* MnV3Cr3Ru (space group Pmmm): HSE06 hybrid DFT (remark: doubtful: a missing or small moment may come from starting with too little spin, or none) volume 11.9 Å³ per atom
* Ge5Si (space group P21/m), (010) facet, H-terminated 8.0 Å slab: HSE06 hybrid DFT nucleus-to-nucleus film thickness excluding hydrogen atoms 5.965 Å, minimum pair distance r_min (H atoms omitted) 2.388 Å
* N2S3Cl2, Br-on-S substitution (site 3 of 3) in a sheet, 1 out of 15: r2SCAN meta-GGA (remark: doubtful) EA 5.08 eV
* MgAgZn2 (space group I-4m2), neutral Zn-on-Ag antisite, 32-atom cell, from the pure elements: DFT (PBEsol) defect formation enthalpy ΔH_f 0.36 eV
* TiPt (space group Pnma), (100) facet, 10.1 Å thick: EAM (force field) surface energy γ 1.73 J/m^2
* D022 MoNi3: r2SCAN+rVV10 N(E) within ~0.4 eV of E_F 0.736 states/eV per atom
* Hf2TiTaN (space group P4/mmm), Nb-on-Hf substitution, 1 out of 12: HSE06 hybrid DFT N(E) within ~0.4 eV of E_F 0.470 states/eV per atom
* FePt2Ni (space group I-4m2): PET-OMat-S (machine-learned potential) volume 13.2 Å³ per atom
* Ba4Rh2Ag (space group I-42d): AM05 N(E) within ~0.4 eV of E_F 0.474 states/eV per atom
* Cs2Rh2NiS4, (110)-cut slab, ca. 8 Å thick, in the ordered crystal's own setting, outermost S sites occupied by Se: DFT (PBEsol) work function 3.83 eV
* RbK2PtO4 (space group I-4m2), (100) facet, 12.7 Å thick: r2SCAN meta-GGA average nearest-neighbor distance ⟨d_NN⟩ 2.184 Å, distance between the top and bottom atomic planes of the slab 11.62 Å, shortest interatomic contact 1.838 Å
* A15 Cr3Rh (space group Pm-3n), Hf substituting for Rh, 25% Hf: DFT (PBEsol) N(E) within ~0.4 eV of E_F 1.216 states/eV per atom
* Zr2InSn (space group P4/mmm): r2SCAN meta-GGA N(E) within ~0.4 eV of E_F 0.503 states/eV per atom
* Sc3AuAl2 (space group P4/mmm): r2SCAN+SOC volume 19.3 Å³ per atom
* BeCu2SnTe4 (space group I-4), As-on-Te substitution, 1 out of 16: PBEsol+D3(BJ) calculated HOMO-LUMO gap 0.000 eV
* Si27PC4 (space group P1), near configuration: r2SCAN meta-GGA minimum distance between the two phosphorus atoms 2.224 Å
* Heusler ScPd2Ga: SevenNet-l3i5 (machine-learned potential) volume 16.4 Å³ per atom [experiment: volume = 15.97 Å³/atom (diffraction)]
* LaRuSi2 (space group P21/m), (010) facet, 8.2 Å thick: rev-vdW-DF2 (remark: doubtful: it includes the strain energy of another functional's geometry) surface energy γ 1.59 J/m^2
* ordered FeGa0.5Al0.5 (space group P4/mmm), neutral Al on the Fe site, supercell of 32 atoms: DFT (PBEsol) N(E) within ~0.4 eV of E_F 0.982 states/eV per atom, degree of spin polarisation around E_F -47.55 %, net μ_spin per cell 7.799 μ_B, maximum site-projected spin moment 1.094 μ_B
* Pt2Pd3 (space group I4/mmm), neutral Pd vacancy (next to 8 Pd and 4 Pt), 25-atom supercell, Pd-rich conditions: DFT (PBEsol) defect formation enthalpy ΔH_f 1.39 eV
* Cu2O3 (space group Fdd2), (110) facet, 14.9 Å thick: r2SCAN meta-GGA surface energy γ 1.53 J/m^2
* ordered In0.875Ga0.125As0.625Sb0.375 (space group R3m), neutral Sb vacancy (site 1 of 3), supercell of 48 atoms: r2SCAN+D4 (remark: doubtful) net μ_spin per cell 0.317 μ_B, maximum site-projected spin moment 0.038 μ_B
* FeRh4Si2 (space group R-3m): DFT-LDA N(E) within ~0.4 eV of E_F 0.626 states/eV per atom, degree of spin polarisation around E_F -41.33 %, maximum site-projected spin moment 3.052 μ_B
* IrCo8 (space group I4/mmm), (001) facet, 3.5 Å thick: HSEsol calculated bandgap 0.00 eV